| Crystal | Symmetry | Case | Method | Remark | Result | experimental value |
|---|---|---|---|---|---|---|
| BaCaW2O8 | I-4 | -1.5% biaxial strain in the (001) plane | DFT (LDA) | - | energy relative to the unstrained structure 3.051 meV/atom; ⟨σ_∥⟩ (tension positive) -2.370 GPa | - |
| cubic MoAl₁₂ | Im3̄ | - | PET-OMat-S (machine-learned potential) | - | atomic volume 17 Å³/atom | - |
| Fe2PtPd3Ni2 | Amm2 | - | DFT-PBEsol | - | length of lattice vector a 3.663 angstrom; cell parameter along the b axis 7.533 angstrom; lattice parameter c 7.546 angstrom; crystal density 11.86 g/cc; nearest-neighbor distance averaged over all atoms 2.575 angstrom; d_min(Pd–first shell) 2.573 angstrom | - |
| TaNbO5 | C2/m | - | DFT-PBE | - | calculated minimum direct band gap 2.021 eV | - |
| Ga3AlN2As2 | P-4m2 | - | DFT (r2SCAN) | doubtful: it includes the strain energy of another functional's geometry | formation enthalpy -0.5 eV per atom | - |
| tetragonal Li₄PH | I4₁/a | - | PBE+D3 | - | Debye temperature from elastic constants 498.5 K | - |
| tetragonal Cd₂ZnSe₃ | I4/mmm | - | SevenNet-0 (machine-learned potential) | - | atomic volume 22 Å³/atom | - |
| GaInPSb | R3m | -1.6% uniaxial strain along [0001] | rev-vdW-DF2 | - | atomic volume 28 Å³/atom | - |
| zinc telluride | - | - | RPBE | - | calculated E_g 1.0 eV | band gap 2.39 eV (2 K) |
| cinnabar-type HgSe | P3221 | - | GW (G0W0@PBE) | - | calculated minimum direct band gap 1.734 eV | HgSe (F-43m): band gap 0.0 eV (zero-gap material) |
| PtNi3GeSi3 | Pm | +1.6% biaxial strain in the (001) plane | SevenNet-0 (machine-learned potential) | - | atomic volume 14 Å³/atom | - |
| orthorhombic Ca₄ZrMn₃O₁₂ | Amm2 | - | DFT (r2SCAN) | - | maximum spin magnetic moment on a single atom 2.760 μ_B | - |
| rhombohedral ordered Mg₀.₅Zn₁.₅CuO₃ | R3 | - | DFT-PBE | - | crystal density 5.020 g/cc; nearest-neighbor distance averaged over all atoms 1.982 angstrom; length of lattice vector a 5.647 angstrom; lattice parameter c 15.93 angstrom; mean distance d_avg of the 4 nearest atoms from the Cu site 1.995 angstrom | - |
| monoclinic indium metal | C2/m | - | DFT-PBEsol | - | atomic volume 26 Å³/atom | In (I4/mmm): volume 26.14 Å³/atom (diffraction) |
| L10 NiZn | P4/mmm | +0.5% uniaxial strain along [110] | optB88-vdW | - | D(E) averaged from about 0.2 eV below to about 0.2 eV above E_F 0.306 states/eV per atom; energy relative to the unstrained structure 0.120 meV/atom; stress along the uniaxial loading direction (positive for tension) 0.539 GPa | - |
| rhombohedral ordered AlP₀.₅As₀.₅ | R3m | ε_biax = -3% in the (0001) plane | DFT (LDA) | - | electron band mass 0.31 m₀ | - |
| orthorhombic silicon dioxide | Pna2₁ | -0.8% [001] uniaxial strain | BKS (force field) | doubtful: it relaxed to a cell whose proportions differ from the given one's by over 8%; without LO-TO splitting | highest-frequency Γ mode without LO–TO splitting 1271 cm^-1 | unstrained SiO2 (rutile (stishovite), P42/mnm): highest zone-centre phonon 967 cm⁻¹ (Raman scattering) |
| rhombohedral ordered In₀.₅Al₀.₅P₀.₇₅As₀.₂₅ | R3m | biaxially strained by -3.6% in the (0001) plane, cell otherwise fixed | DFT-PBE | - | electron band mass 0.29 m₀ | - |
| alpha-tungstic oxide | P4/nmm | +2.25% [001] uniaxial strain | DFT-PBEsol | - | strain averaged over the two transverse directions -0.378 % | - |
| Ni4As3Bi | Pmm2 | -1% uniaxial strain along [100] | DFT (r2SCAN) | - | D(E) averaged from about 0.2 eV below to about 0.2 eV above E_F 0.562 states/eV per atom | - |
| Sc2Fe17C3 | R-3m | +1.2% uniaxial strain along [0001] | SevenNet-l3i5 (machine-learned potential) | - | atomic volume 12 Å³/atom | - |
| BAlSb2 | R3m | - | DFT-PBEsol | - | crystal density 4.981 g/cc; nearest-neighbor distance averaged over all atoms 2.386 angstrom; length of lattice vector a 4.001 angstrom; lattice parameter c 20.30 angstrom; mean distance d_avg of the 4 nearest atoms from the B site 2.379 angstrom | - |
| Mg4As2S | P4/mmm | - | MACE-MPA-0 (machine-learned potential) | - | elastic stiffness coefficient c44 25.14 GPa | - |
| trigonal PtSSe | P3m1 | P3m1-type order, 60% pairs of dissimilar atoms | PBE+D3(BJ) | - | atomic volume 18 Å³/atom | - |